Computed values

Calculations on anti-K2NiF4-type Bi₂Ba₄O with r2SCAN+rVV10 yield a bulk modulus of 37 GPa. Calculations on SiBrCl2 (C2/m) with DD-RSH-CAM with spin-orbit coupling yield a computed excess of the least direct gap over the band gap by DD-RSH-CAM of 0.00 eV. With DFT-r2SCAN, we obtain for FeCo4Ga (C2/m) a shear modulus of 86 GPa and a Young's modulus of 222 GPa. With DFT-r2SCAN, we obtain for Mo₂ScO₆ (P4₂/mnm, #136) (NSP calculation) a computed band gap of 0.00 eV. With DFT-r2SCAN, we obtain for NiTiP (Pnma, #62) a formation energy of -1.13 eV per atom. Calculations on Nb₂TaC₂ (R-3m, #166) with DFT-r2SCAN yield a magnetic moment of 0.00 μB per atom. With DFT-r2SCAN, we obtain for InNaO₂ (R-3m, #166) a bulk modulus of 106 GPa. Calculations on Zr3Pd4Bi4 (I-42m) with DFT-r2SCAN yield a bulk modulus of 100 GPa. With DFT-r2SCAN, we obtain for Rh₃Cr₂ (I4/mmm, #139) a shear modulus of 118 GPa and a Young's modulus of 296 GPa. With DFT-r2SCAN, we obtain for wurtzite LiBr (P6₃mc, #186) a volume of 25.0 Å³ per atom. When LiBr (Fm-3m) is measured, the volume is 20.81 Å³/atom (diffraction). Calculations on MnMg₃S₄ (P-43m, #215) with DFT-HSE06 yield a computed band gap of 3.95 eV. With DFT-r2SCAN, we obtain for In₂Ba₃O₅F₂ (I4/mmm, #139) a shear modulus of 39 GPa and a Young's modulus of 103 GPa. With DFT-r2SCAN, we obtain for CdBaOSe (P6₃mc, #186) a magnetic moment of 0.00 μB per atom. Calculations on MgCdZn2Te4 (I-42m) with DFT-HSE06 yield a bulk modulus in HSE06 of 42 GPa, a shear modulus in HSE06 of 18 GPa and a Young's modulus in HSE06 of 47.6 GPa. With DFT-HSE06, we obtain for Ag₃SrAs₂ (C2/m, #12) a computed band gap of 0.00 eV. With the RPA on the bulk modulus (on r2SCAN's orbitals), we obtain for Cu₂Ca₂Si (Immm, #71) a bulk modulus by the RPA of 60.1 GPa. With DFT-r2SCAN, we obtain for the (021) surface of Y3Ni (Pnma) a surface energy of 1.14 J/m². Calculations on Sr₂CN₂Cl₂ (C2/m, #12) with DFT-HSE06 yield a computed least direct gap of 5.95 eV. Calculations on ThBaN₂ (P6₃/mmc, #194) with the RPA on the volume (on r2SCAN's orbitals) yield a volume by the RPA of 19.55 Å³ per atom. With DFT-r2SCAN, we obtain for FeCo3 (Fm-3m) a volume of 11.2 Å³ per atom. Calculations on Sb₂SeS₂ (Pnma, #62) with r2SCAN+rVV10 yield a density of 4.57 g/cm³, an energy above competing phases of 89 meV/atom and a cohesive energy of 3.11 eV/atom. With DFT-r2SCAN, we obtain for the (11-26) surface of ZrTa2B6 (P6/mmm) a work function of 4.08 eV. With r2SCAN+rVV10, we obtain for ScBr₂Cl (C2/m, #12) a computed band gap of 3.20 eV. Calculations on CaRa₃N₂F₂ (Cm, #8) with the RPA on the bulk modulus (on r2SCAN's orbitals) yield a bulk modulus by the RPA of 49.8 GPa.